First-principles data

[DFT (r2SCAN)] WOs2Rh2 (Cmcm): bulk modulus = 356 GPa
[DFT (r2SCAN)] Mn2FeH5 (I4mm): largest atomic moment = 3.85 μB, magnetisation = 0.00 T, lead of parallel spins over the best other order = -74.8 meV per magnetic atom
[DFT (PBE)] hexagonal LuPtSn (P-62m, no. 189): volume = 21.3 Å³ per atom
[BEEF-vdW] B2 NiGa, compare: structure: formation energy in BEEF-vdW = -0.330 eV per atom, spread of the formation energy over BEEF-vdW's ensemble = 0.131 eV per atom, spread of the energy above the lower structure in its try's report = 30 meV per atom, share of the ensemble in which it lies below the lower structure in its try's report = 10 % [lab value: formation enthalpy = -89.81 kJ/mol (powder, 298 K, direct synthesis calorimetry)]
[DFT (r2SCAN)] triclinic SbAs7 (P1, no. 1): calculated least direct gap = 1.11 eV
[DFT (r2SCAN)] monoclinic Ni2Zn2B (C2/m, no. 12): density = 8.05 g/cm³, energy above competing phases = 17 meV/atom, cohesive energy = 3.92 eV/atom, states at Fermi level = 0.29 per eV per atom
[DFT (r2SCAN)] rhombohedral MgPtF6 (R-3, no. 148): bulk modulus = 37 GPa
[hybrid DFT (HSE06)] triclinic BaGa2GeS6 (P1, no. 1): calculated least direct gap = 3.92 eV [lab value: BaGa2GeS6 (trigonal, R3): band gap = 3.26 eV]